Simulation summary

1. ZrMoN$_2$ in P4/mmm: PBE cell volume per atom 11 Å^3/atom
2. ordered Ge$_{0.75}$Sn$_{0.25}$ in R3m: rev-vdW-DF2 cell volume per atom 27 Å^3/atom
3. ordered Hf$_{0.75}$Zr$_{0.25}$O$_2$ in P$\bar{4}$2m, under biaxial strain of -3.6% in the (001) plane: PBEsol cell volume per atom 10 Å^3/atom
4. sudburyite (palladium antimonide): PBEsol cell volume per atom 20 Å^3/atom [lab value: volume 20.10 Å³/atom (diffraction)]
5. Li$_2$SbNbO$_6$ in R$\bar{3}$, uniaxial [11$\bar{2}$0] strain of +1%: PET-OMat-S (machine-learned potential) cell volume per atom 11 Å^3/atom
6. Hf$_4$Sn$_2$SiGeO$_{16}$ in P$\bar{4}$m2, uniaxial [100] strain of -1%: PET-OMAD-S (machine-learned potential) (remark: doubtful: the cells may differ in a second way, such as a distortion that only some of them made, so their differences needn't come from the stated change) cell volume per atom 12 Å^3/atom
7. sodium metasilicate (Na$_2$SiO$_3$) in Cmc2$_1$, under biaxial strain of +1% in the (010) plane: PET-OMAD-S (machine-learned potential) cell volume per atom 13 Å^3/atom [lab value: unstrained Na2SiO3 (Cmc21): volume 12.58 Å³/atom (diffraction)]
8. ordered GeS$_{0.5}$Te$_{0.5}$ in Cm: PBEsol cell volume per atom 23 Å^3/atom
9. HfZr$_2$S$_6$ in P$\bar{3}$m1: revTPSS cell volume per atom 19 Å^3/atom
10. TiO2 in Pnma: PBE cell volume per atom 17 Å^3/atom [lab value: TiO2 (P42/mnm): volume 10.38 Å³/atom (diffraction)]
11. In$_5$Sn in R32, under biaxial strain of -2% in the (0001) plane: SevenNet-l3i5 (machine-learned potential) (remark: doubtful: it relaxed to a cell whose proportions differ from the given one's by over 8%) cell volume per atom 27 Å^3/atom
12. Pd$_2$HgAg in C2/m, under biaxial strain of +1% in the (010) plane: MACE-MPA-0 (machine-learned potential) cell volume per atom 17 Å^3/atom
13. Lu$_3$AlO$_6$ in Pm: SevenNet-l3i5 (machine-learned potential) cell volume per atom 13 Å^3/atom
14. ordered Si$_{0.5}$Ge$_{0.5}$ in Cm: PBE cell volume per atom 22 Å^3/atom
15. orthorhombic tantalum(V) nitride, under biaxial strain of -3.6% in the (001) plane: PBE cell volume per atom 12 Å^3/atom [lab value: unstrained Ta3N5 (Cmcm): volume 12.73 Å³/atom (diffraction)]
16. C54 titanium digermanide in Fddd: PBEsol cell volume per atom 15 Å^3/atom [lab value: volume 15.97 Å³/atom (diffraction)]
17. Cd$_6$S$_4$TeSe in R3: PBEsol cell volume per atom 27 Å^3/atom
18. HfMoN$_2$ in C2/m: PBEsol cell volume per atom 10 Å^3/atom
19. Ta$_2$W$_2$Mo in I4mm: PBE cell volume per atom 17 Å^3/atom
20. cubic perovskite SrNbO$_3$, under biaxial strain of -2.25% in the (001) plane: PBEsol cell volume per atom 13 Å^3/atom [lab value: unstrained SrNbO3 (Pnma): volume 13.07 Å³/atom (diffraction)]
21. orthorhombic BaCl2 in Pnma: PET-OMat-S (machine-learned potential) cell volume per atom 31 Å^3/atom [lab value: volume 29.24 Å³/atom (diffraction)]
22. Hf$_2$Ag in I4/mmm, pressure: 1.5 GPa: PET-OMat-S (machine-learned potential) cell volume per atom 20 Å^3/atom
23. MoO3 in Cmcm, at 2 GPa: optB88-vdW cell volume per atom 12 Å^3/atom [lab value: MoO3 (Pnma) at ambient pressure: volume 12.69 Å³/atom (diffraction)]
24. NbW$_2$PdSi$_5$ in Cm: PBEsol cell volume per atom 14 Å^3/atom
25. Bi$_2$Sb$_2$P$_3$I$_3$ in Cm, under biaxial strain of -0.5% in the (001) plane: PBE+D3(BJ) cell volume per atom 30 Å^3/atom
26. PtSSe in P3m1, P3m1-type order, 20% pairs of dissimilar atoms: PBE+D3(BJ) cell volume per atom 18 Å^3/atom
27. V$_2$RuCoSi$_2$ in R$\bar{3}$m, under biaxial strain of -0.5% in the (0001) plane: PBEsol cell volume per atom 14 Å^3/atom
28. AuBe5-type ZrNi$_5$: EAM (force field) cell volume per atom 12 Å^3/atom
29. CuPt-ordered Ga$_{0.5}$Al$_{0.5}$As: PBE cell volume per atom 24 Å^3/atom
30. NaLaBiI in P4/mmm: PBE cell volume per atom 36 Å^3/atom
31. Cu2O in Pn-3m, +1.2% biaxial strain in the (110) plane: PBEsol cell volume per atom 13 Å^3/atom [lab value: unstrained Cu2O (Pn-3m): volume 12.96 Å³/atom (diffraction)]
32. silver (Ag): revPBE cell volume per atom 18 Å^3/atom [lab value: volume 17.05 Å³/atom (293 K, diffraction)]